{"compound": "As2CuHf6(10-10) slab", "space_group": "#189", "system": "t_film = 19.0 Å", "method": "r²SCAN", "calculated bandgap [eV]": 0.0}
{"compound": "ordered RuGe0.2Si0.8(110) slab", "space_group": "#123", "system": "t_film = 8.3 Å", "method": "GGA-PBEsol", "calculated bandgap [eV]": 0.0}
{"compound": "PdPt2Ti2(100) slab", "space_group": "#127", "system": "t_film = 10.9 Å", "method": "HISS+SOC", "calculated bandgap [eV]": 0.0}
{"compound": "Au3In3Sn2(110) slab", "space_group": "#25", "system": "t_film = 7.1 Å", "method": "GGA-PBEsol", "calculated bandgap [eV]": 0.0}
{"compound": "Ga2O6ScY", "space_group": "#147", "method": "r²SCAN", "calculated bandgap [eV]": 3.5}
{"compound": "S3Ta2(110) slab", "space_group": "#11", "system": "t_film = 5.7 Å", "method": "HSE", "calculated bandgap [eV]": 0.3}
{"compound": "CuOSc3", "space_group": "#63", "method": "HSE", "calculated bandgap [eV]": 0.0}
{"compound": "Ti2InN", "space_group": "R-3m", "system": "(11-20) surface, 6.1 Å film", "method": "r²SCAN", "calculated bandgap [eV]": 0.0, "measured": "bulk Ti2InN (Cr2AlC type, P63/mmc): band gap = 0 eV (a metal, no gap)"}
{"compound": "V3Se2S2", "space_group": "Cm", "method": "r²SCAN", "calculated bandgap [eV]": 0.0}
{"compound": "CaGeTa(101) slab", "space_group": "#129", "system": "t_film = 14.3 Å", "method": "GGA-PBEsol", "calculated bandgap [eV]": 0.0}
{"compound": "MgRuCoSi", "space_group": "F-43m", "system": "(110) surface, 6.2 Å film", "method": "HISS", "calculated bandgap [eV]": 0.0}
{"compound": "FNbO3Rb2", "system": "(100) slab, ~10 Å thick, outermost Rb replaced by Na", "method": "HSEsol", "calculated bandgap [eV]": 2.4}
{"compound": "tellurium", "space_group": "#19", "method": "HISS+SOC", "calculated bandgap [eV]": 0.8, "measured": "Te (P3221): band gap = 0.33 eV"}
{"compound": "orthorhombic palladium monogermanide(110) slab", "system": "t_film = 7.6 Å", "method": "HSE", "calculated bandgap [eV]": 0.0}
{"compound": "ordered Ti2CGe0.5Sn0.5(11-20) slab", "space_group": "#187", "system": "t_film = 7.8 Å", "method": "r2SCAN+rVV10", "calculated bandgap [eV]": 0.0}
{"compound": "Au2GaLaZn(100) slab", "space_group": "#119", "system": "t_film = 6.5 Å", "method": "HSE", "calculated bandgap [eV]": 0.0}